Simulation summary

| Formula | Symmetry | System | Method | Result | lab value |
|---|---|---|---|---|---|
| ZrWTi2Ge4 | I-4m2 | - | GGA-PBE | density of states N(E) averaged over approximately E_F ± 0.2 eV 0.566 states/eV per atom | - |
| AgPdSn2 | P-3m1 | - | r²SCAN | lowest optical phonon frequency at Γ (imaginary shown as negative) 85.17 cm-1 | - |
| L12 TiPd3 | - | +0.8% [001] uniaxial strain | MEAM (force field) | strain energy 0.220 meV per atom; uniaxial stress (+ tensile, − compressive) 0.603 GPa | - |
| PbHgO2 | R-3m | - | r²SCANh | theoretical minimum vertical band gap 2.672 eV | - |
| SiC | P3m1 | +1.5% biaxial strain in the (0001) plane | GGA-PBE | volume per atom 11.2 A^3/atom | unstrained SiC (R3m): volume = 10.34 Å³/atom (diffraction) |
| TiWAl6 | P4/mmm | - | GGA-PBEsol | volume per atom 15.1 A^3/atom | - |
| CaRh2Ge2 | I4/mmm | - | GGA-PBEsol | density of states N(E) averaged over approximately E_F ± 0.2 eV 0.319 states/eV per atom; isotropic shear modulus μ (Hill approximation) 62.32 GPa; E_Hill 158.8 GPa; C11 200.7 GPa; C12 89.60 GPa; C13 74.47 GPa | - |
| Zr2Fe | I4/mcm | - | PET-OMAD-S (machine-learned potential) | C44 16.19 GPa; Poisson's ratio ν_H in the Hill approximation 0.400; isotropic aggregate V_P 4.521 km s⁻¹; aggregate shear-wave velocity V_S 1.843 km s⁻¹; Debye temperature Θ_D from the average sound velocity 237.3 K | Debye temperature = 261 K (polycrystal, calorimetric, relaxation calorimetry) |
| zinc-blende CdS | F-43m | at 2 GPa | GGA-PBEsol | volume per atom 24.0 A^3/atom | CdS (F-43m) at ambient pressure: volume = 24.81 Å³/atom (diffraction) |
| xenotime YPO4 | I4_1/amd | - | GGA-PBEsol | theoretical energy band gap 5.96 eV | optical gap = 8.55 eV (powder, 7 K, exciton peak in VUV luminescence excitation spectrum) |
| AlSb | F-43m | +3% uniaxial strain along [001], other dimensions held | GGA-PBE | strain energy 6.479 meV per atom; uniaxial stress (+ tensile, − compressive) 2.248 GPa | - |
| CsCl-type YAg | - | - | PET-OMAD-S (machine-learned potential) | compression modulus 68 GPa | bulk modulus = 70.1 GPa (single crystal, from measured single-crystal elastic constants) |